DFT results

LaCrTeO6 (P-31c) was studied in r2SCAN, where its magnetization M equals 0.33 μB per atom.
Janus SnSSe (at a pressure of 3 GPa) was studied in PBE+D3(BJ) (remark: doubtful), where its orientationally averaged electronic relative permittivity εr,∞ equals 12.22.
SnGeSi4O12 (C2) ((001) biaxial strain, ε = -1%) was studied in PBE, where its electron effective mass m* equals 0.65 m₀.
MoAl2 (Cmmm) was studied in PBE, where its electronic density of states near the Fermi level (within about 0.2 eV) equals 0.741 states/eV per atom.
Within MACE-MPA-0 (machine-learned potential), w-InN is found to have a lowest optical phonon frequency at Γ (imaginary shown as negative) of 91.06 cm-1.
Within PBE, La4FeCuO8 (Cmmm) ((010) biaxial strain, ε = +1.6%) is found to have a magnetization M of 0.21 μB per atom.
Pb2GaSbO6 (P4/mmm) ((100) biaxial strain, ε = -2%) was studied in PBEsol, where its ΔE vs. the undeformed cell equals 10.30 meV atom⁻¹ and its ⟨σ∥⟩ (tension positive) equals -6.888 GPa.
Cs2LiInCl6 (R-3m) (-1.6% biaxial strain in the (0001) plane) was studied in r2SCAN, where its strain perpendicular to the (0001) plane equals 0.767 %.
Sr2InVO5 (Ima2) was studied in PBE+U, where its E_f equals -2.63 eV per atom.
Within SCAN, WTiS2Se2 (P3m1) (remark: doubtful) is found to have an electronic density of states near the Fermi level (within about 0.2 eV) of 0.138 states/eV per atom.
Within optB88-vdW, LaZn5 (P6/mmm) is found to have an electronic density of states near the Fermi level (within about 0.2 eV) of 0.385 states/eV per atom.
Within Stillinger-Weber (force field), ZnSe (P6422) is found to have a lowest optical phonon frequency at Γ (imaginary shown as negative) of 77.50 cm-1.
Within PET-OMAD-S (machine-learned potential), Lu2TaNbO8 (Immm) (uniaxial strain ∥ [001]: +1.2%) is found to have a ΔE vs. the undeformed cell of 0.629 meV atom⁻¹ and a σ_uniaxial (tensile > 0) of 1.329 GPa.
BaAl2HfO6 (R32) was studied in PBE, where its electron effective mass m* equals 0.53 m₀.
Ga3AlN2As2 (Cmm2) was studied in PBEsol, where its longest center-to-vertex distance in the N coordination polyhedron equals 2.069 Å.
Within revPBE, GeHfO4 (Cmmm) is found to have a cell volume per atom of 11.6 Å³/atom. Measurements on GeHfO4 (I41/a) find a volume of 10.34 Å³/atom (diffraction).
Within SevenNet-0+D3(BJ) (machine-learned potential), beta-cristobalite SiO2 (I-42d) (+1% biaxial strain in the (001) plane) is found to have a ΔE vs. the undeformed cell of 0.309 meV atom⁻¹ and a ⟨σ∥⟩ (tension positive) of 0.344 GPa.
Within PBEsol, Sc2GaN3 (C2/m) is found to have an E_f of -1.41 eV per atom.
ScLuO3 (P3m1) was studied in PBEsol (remark: without LO-TO splitting), where its ω_max(Γ) equals 550 cm-1.
SnSi4 (R3m) ((0001) biaxial strain, ε = +2.4%) was studied in HSE06, where its theoretical band gap Eg equals 0.68 eV.
Be2SnSiN4 (Ama2) was studied in LDA, where its E_f equals -0.95 eV per atom.
Within GW (G₀W₀@PBE), Al2AsSb (R3m) (+4.5% shear strain between [1-100] and [0001]) is found to have a theoretical band gap Eg of 1.27 eV.
TaNbO5 (Pmn2_1) was studied in PBE, where its E_f equals -2.75 eV per atom.
A 2D sheet of Cd2SSe was studied in SCAN (remark: doubtful), where its ionization potential (IP) equals 5.12 eV.